Calculated properties

Formula & Symmetry & Case & Method & Remark & Result & measured \\
\hline
Ta3VO10 & Pm & at 6 GPa & LAK & - & calculated minimum vertical band gap 2.188 eV & - \\
PtVSi & P63/mmc & +1.5% (0001) biaxial strain, out-of-plane dimension fixed & CHGNet 0.3.0 (machine-learned potential) & - & strain energy Es 7.809 meV atom⁻¹; average in-plane stress (tensile positive) 5.923 GPa & - \\
fct PtFe & - & - & PBEsol & - & cell volume per atom 14 Å3/atom & volume = 13.80 Å³/atom (diffraction) \\
Ba4Zr3SnO12 & P4/mmm & biaxial ε∥ = -1%, (001) plane & PBE0@PBE & - & calculated minimum vertical band gap 5.534 eV & - \\
TaNbMo2 & Pmmm & - & PET-OMat-S (machine-learned potential) & without LO-TO splitting & maximum zone-center phonon frequency (no LO-TO splitting) 246 cm-1 & - \\
Sr2VSi2O8 & P4bm & - & r²SCAN & - & max. atomic spin moment ms 1.020 μ_B & - \\
SnZrSSe3 & Pm & - & PBE+D3(BJ) & - & E_form -0.9 eV atom⁻¹ & - \\
MnHg2Ga2 & Fmmm & -1.2% biaxial strain in the (001) plane & PBEsol & not the ground state & net magnetization 0.2 μB per atom & - \\
ordered GaTe0.25Se0.75 & P3m1 & biaxial ε∥ = -2%, (0001) plane & PBE+D3(BJ) & without LO-TO splitting & maximum zone-center phonon frequency (no LO-TO splitting) 303 cm-1 & - \\
R8 Si & - & +1% uniaxial strain parallel to [0001] & PBE & without LO-TO splitting & maximum zone-center phonon frequency (no LO-TO splitting) 468 cm-1 & unstrained Si (diamond, Fd-3m): highest zone-centre phonon = 520.2 cm⁻¹ (single crystal, 298 K, Raman scattering) \\
Sr2PdO3 & Immm & +3.6% biaxial strain in the (001) plane & PET-OMat-S (machine-learned potential) & - & lowest ω_opt(Γ) (< 0 if imaginary) -51.65 cm-1 & - \\
BeMg3O4 & Cm & - & PBE & - & ρ_calc 2.803 g/cm3; mean nearest-neighbour distance 1.821 angstrom; lattice parameter along the a axis 11.18 angstrom; b lattice parameter 3.206 angstrom; c 5.500 angstrom; β (conventional cell) 118.8 ° & - \\
InAgO & Cmme & at 6 GPa & PBEsol & - & density of states N(E) averaged over approximately EF ± 0.2 eV 0.104 states/eV per atom & - \\
Bi2TiAlO6 & R3 & - & PBEsol & - & cell volume per atom 12 Å3/atom & - \\
ZrVPt2Si2 & Pmn21 & no spin & LAK & - & calculated band gap 0.0 eV & - \\
Mg2Pb3Se5 & I4/mmm & +1.6% uniaxial strain parallel to [100] & PET-OMat-S (machine-learned potential) & - & strain energy Es 1.140 meV atom⁻¹; σ_uniaxial (tensile > 0) 0.847 GPa & - \\
Cd5S2Se3 & I-4m2 & - & PBE & - & ρ_calc 5.059 g/cm3; mean nearest-neighbour distance 2.624 angstrom; lattice parameter along the a axis 4.313 angstrom; c 30.46 angstrom; Cd-site bond length averaged over the 4 nearest neighbours 2.641 angstrom & - \\
ordered Cd0.6Zn0.4S & I4/mmm & in the unit cell of Mg3Zn2S5 & PBEsol & - & lowest ω_opt(Γ) (< 0 if imaginary) 39.71 cm-1 & - \\
Hf3S2Te3Se & - & free-standing 2D crystal & HSE06 & doubtful: the step to a band edge, which was taken from another method's bands, may not hold here & valence band maximum below the vacuum level 5.2 eV & - \\
CaZnTe2 & R-3m & - & PET-OMat-S (machine-learned potential) & without LO-TO splitting & maximum zone-center phonon frequency (no LO-TO splitting) 184 cm-1 & - \\
TiAgPt2 & P4/mmm & - & PBEsol & - & net magnetization 0.2 μB per atom & - \\
ordered Mg0.5Zn0.5O & Pmma & biaxial ε∥ = -2%, (100) plane & HSE06@PBE & - & calculated band gap 3.5 eV & Mg0.5Zn0.5O (alloy): band gap = 4.5 eV (film, metastable solid solution) \\
ordered TiSi0.5Ge0.5 & C2/m & -3.6% (010) biaxial strain, out-of-plane dimension fixed & MACE-MPA-0 (machine-learned potential) & - & strain energy Es 42.05 meV atom⁻¹; average in-plane stress (tensile positive) -13.20 GPa & - \\
ordered Hg0.5Zn0.5S0.375Te0.625 & P3m1 & +2.4% uniaxial strain parallel to [1-100] & PBEsol & - & cell volume per atom 28 Å3/atom & - \\